Calculated properties

PtNi2CuAl6 (P3m1), (11-20) surface, 4.1 Å film | DFT-r2SCAN | surface energy: 1.6 J/m²
TiSiC2 (No. 156) | DFT-PBE (remark: without LO-TO splitting) | top optical phonon: 809 cm⁻¹
NiB (Cmcm), (001) surface, 4.5 Å film | DFT-PBE | density of states within about 0.2 eV of the Fermi level: 0.347 states/eV per atom
NaAuPb (110) surface (No. 69), 9.8 Å thick | r2SCAN+rVV10+SOC | density of states within about 0.2 eV of the Fermi level: 0.323 states/eV per atom
Ti3MoSi4 (No. 47), neutral V_Ti center (site 1 of 3), 32-atom supercell, -1.5% in-plane biaxial strain, (010)-oriented in the ordered crystal's frame | optB86b-vdW | density of states within about 0.4 eV of the Fermi level: 0.603 states/eV per atom
Mo3Ru3Co (No. 160) | DFT (LDA) (remark: doubtful: it includes the strain energy of another functional's geometry) | energy of formation: 0.2 eV per atom
Hf3SSe3Te2 (No. 8) | rev-vdW-DF2 | energy of formation: -1.2 eV per atom
cotunnite-type BaCl2, neutral V_Ba center, Cl-rich case, periodic cell with 24 atoms | DFT-PBEsol | defect formation energy: 0.9 eV
HfGe2 (No. 63), neutral V_Hf center, Ge-rich case, periodic cell with 30 atoms | DFT-PBEsol | defect formation energy: 0.7 eV
Fe4AlGeO8 (F-43m) | DFT (LDA) (remark: doubtful: it includes the strain energy of another functional's geometry) | energy of mixing from Fe2AlO4 and Fe2GeO4 in the Fd-3m structure: -9.777 meV/atom
InGaAlSb2As (Pm) | rSCAN (remark: doubtful: it includes the strain energy of another functional's geometry) | energy of mixing from InGaAlAs3 and InGaAlSb3 in the Pm structure: 35.69 meV/atom
ZrGe (Pnma) | MACE-MPA-0 (machine-learned potential) | energy of formation: -0.8 eV per atom
Hf2PS2Cl, two-dimensional (2D) nanosheet | DFT-PBEsol (remark: doubtful) | ionization potential: 5.3 eV
HfTi2N3 (10-10) surface (No. 164), 5.3 Å thick | r2SCAN+SOC | work function: 4.1 eV
CrB-type VB (Cmcm) | SevenNet-0 (machine-learned potential) | volume: 9 Å³ per atom [measured: volume 9.43 Å³/atom (diffraction)]
Y4InAlN6 (No. 156) | DFT-PBEsol | lattice constant a: 3.353 Å | lattice constant c: 16.03 Å
HfTa4C5 (100) surface (No. 12), 18.2 Å thick | DFT-r2SCAN | density of states within about 0.2 eV of the Fermi level: 0.298 states/eV per atom
In4Al4P4SbAs3 (No. 8) | DFT-PBEsol | hole mass (harmonic mean over directions): 0.182 m_e | energy of mixing from InAlPAs and InAlPSb in the Pm structure: -0.148 meV/atom
2H-Au, In_Au center, site fraction 1/36 | MACE-MPA-0 (machine-learned potential) | substitution energy: -0.5 eV
TaNb2N3 (No. 187), W_Ta center, site fraction 1/4 | DFT (LDA) | density of states within about 0.4 eV of the Fermi level: 0.097 states/eV per atom
Mg3ZnIn2 (P-62m), (010) surface, 14.9 Å film | DFT-PBE | density of states within about 0.2 eV of the Fermi level: 0.405 states/eV per atom
c-BP, O_P center, site fraction 1/27 | DFT-r2SCAN | calculated gap between filled and empty levels: 0.134 eV
half-Heusler LiGaSi | PET-OMat-S (machine-learned potential) | bulk modulus: 63 GPa
ZrTiSi2 (Pmn21), (100) surface, 5.6 Å film | DFT-PBE | work function: 3.9 eV
SnSi2Ge3 (No. 156), Bi_Ge center (next to 1 Si and 3 Sn), site fraction 1/12 | PET-OMat-S (machine-learned potential) | substitution energy: 1.2 eV
In2TeSe (No. 160), two-dimensional (2D) nanosheet, 1 layer thick | PBE+D3 (remark: doubtful) | ionization potential: 5.4 eV
Rb2KTaO8 (I-42m) | DFT-PBEsol | volume: 16 Å³ per atom
Co3S4 (I41/amd), Fe substituting for Co (6-fold site), 1 in 12 | DFT-r2SCAN (remark: doubtful: the cells may differ in a second way, such as a distortion that only some of them made, so their differences needn't come from the stated change) | substitution energy: -0.8 eV
KLuS2 (11-20) surface (No. 166), 6.0 Å thick | DFT-r2SCAN | mean distance to the nearest neighbour: 2.736 Å | distance between the film's outermost nuclei: 4.593 Å | shortest distance between two atoms: 2.536 Å
InP, (110) thin film, ca. 8 Å thick | PBE0@PBE | electron affinity: 3.3 eV
MgGeN2 (11-20) surface (No. 166), 8.9 Å thick | HSE06@PBE | calculated band gap: 1.8 eV [measured: MgGeN2 (Pna21): band gap 4.28 eV (film, optical transmittance)]
Hf3ZrO8 (I-42m) | MACE-MPA-0 (machine-learned potential) | energy of formation: -3.6 eV per atom